Computed values

formula	symmetry	system	theory	remark	result	observed
CaMg2Hg2	I4/mmm, #139	-	HSE	-	density of states within about 0.2 eV of the Fermi level 0.475 states/eV per atom	-
SrCuP	P6_3/mmc, #194	-	optB88-vdW	-	density of states within about 0.2 eV of the Fermi level 0.064 states/eV per atom	-
VW	Amm2, #38	on the lattice of TiW	GGA-PBEsol	doubtful	density of states within about 0.2 eV of the Fermi level 1.058 states/eV per atom	-
ScS (scandium monosulfide)	P6_3/mmc, #194	-	HSE	-	density of states within about 0.2 eV of the Fermi level 0.376 states/eV per atom; mean Fermi velocity 5.988 10⁵ m/s	-
Ni5CuAl4	P4/mmm, #123	-	DFT-LDA	-	density of states within about 0.2 eV of the Fermi level 0.453 states/eV per atom	-
Z-phase TaCrN	P4/nmm	-	r²SCAN	-	density of states within about 0.2 eV of the Fermi level 0.337 states/eV per atom	-
IrGe2	Pnnm, #58	-	r2SCAN+rVV10	-	density of states within about 0.2 eV of the Fermi level 0.388 states/eV per atom	-
V8Pd	I4/mmm, #139	-	HISS	-	density of states within about 0.2 eV of the Fermi level 0.692 states/eV per atom	-
LaY2NC2	P-3m1, #164	+2% biaxial strain in the (0001) plane, other dimensions held	DFT-LDA	-	density of states within about 0.2 eV of the Fermi level 1.123 states/eV per atom; energy relative to the unstrained cell 11.14 meV/atom; mean in-plane stress, positive in tension 5.559 GPa	-
SrSi2 (strontium disilicide)	P6_3mc, #186	on the lattice of BaSi2	GGA-PBEsol	-	density of states within about 0.2 eV of the Fermi level 0.163 states/eV per atom; resistivity times mean free path, ρλ (mean over directions) 66.20 10⁻¹⁶ Ω m²; resistivity times mean free path, ρλ (in the basal plane) 64.61 10⁻¹⁶ Ω m²	-
BaMg2Zn2	C2/m, #12	-	BEEF-vdW	-	density of states within about 0.2 eV of the Fermi level 0.733 states/eV per atom	-
NiAgCu2	P2/m, #10	-	DFT-LDA	-	density of states within about 0.2 eV of the Fermi level 0.510 states/eV per atom; mean Fermi velocity 4.981 10⁵ m/s	-
Ag2In	Cmcm, #63	-1.5% biaxial strain in the (001) plane	r²SCAN	-	density of states within about 0.2 eV of the Fermi level 0.276 states/eV per atom; energy relative to the unstrained cell 2.939 meV/atom; mean in-plane stress, positive in tension -1.730 GPa	-
BaScSe2	R-3m, #166	-	GGA-PBEsol	-	density of states within about 0.2 eV of the Fermi level 0.477 states/eV per atom; mean Fermi velocity 4.985 10⁵ m/s; shear modulus (Hill average) 35.38 GPa; Young's modulus (Hill average) 89.06 GPa; elastic constant C11 98.33 GPa; elastic constant C12 28.71 GPa	-
hcp nickel	-	-	MGGAC	-	density of states within about 0.2 eV of the Fermi level 1.016 states/eV per atom; mean Fermi velocity 3.697 10⁵ m/s; spin polarisation near the Fermi level -72.35 %; largest spin moment on one atom 0.713 μB	Ni (Fm-3m): ordered moment 0.62 μB (for Ni, neutron scattering)
MoRu4Al3	P4/mmm	-	r²SCAN	-	density of states within about 0.2 eV of the Fermi level 0.340 states/eV per atom	-
BaZn	P4/mmm	on the lattice of BaMg	GGA-PBEsol	-	density of states within about 0.2 eV of the Fermi level 0.836 states/eV per atom; mean Fermi velocity 5.505 10⁵ m/s; Drude plasma energy (mean over directions) 4.293 eV; Drude plasma energy (in the basal plane) 4.300 eV; Drude plasma energy (along c) 4.281 eV; resistivity times mean free path, ρλ (mean over directions) 16.39 10⁻¹⁶ Ω m²	-
YLu3Sb2Te2	Cm	-	optPBE-vdW	-	density of states within about 0.2 eV of the Fermi level 0.423 states/eV per atom	-
La3ZnIn2	P4/mmm, #123	+0.75% biaxial strain in the (001) plane	GGA-PBEsol	-	density of states within about 0.2 eV of the Fermi level 0.874 states/eV per atom; energy relative to the unstrained cell 0.437 meV/atom; mean in-plane stress, positive in tension 0.336 GPa	-
Zr2CoIr3In2	C222, #21	-	DFT-LDA	-	density of states within about 0.2 eV of the Fermi level 0.332 states/eV per atom	-
Ta2TiMoSi4	Pmm2, #25	-	OFR2	-	density of states within about 0.2 eV of the Fermi level 0.435 states/eV per atom	-
Ni5SiAs	P4/mmm, #123	+1% uniaxial strain along [001], other dimensions held	SCAN+rVV10	-	density of states within about 0.2 eV of the Fermi level 0.513 states/eV per atom	-
PdGa2S4	C2/m, #12	on the lattice of FeGa2S4	rVV10	-	density of states within about 0.2 eV of the Fermi level 0.515 states/eV per atom	-
NbAgCo4	F-43m, #216	on the lattice of NbAgCu4	r²SCAN	-	density of states within about 0.2 eV of the Fermi level 1.011 states/eV per atom; spin polarisation near the Fermi level -59.05 %; largest spin moment on one atom 1.828 μB	-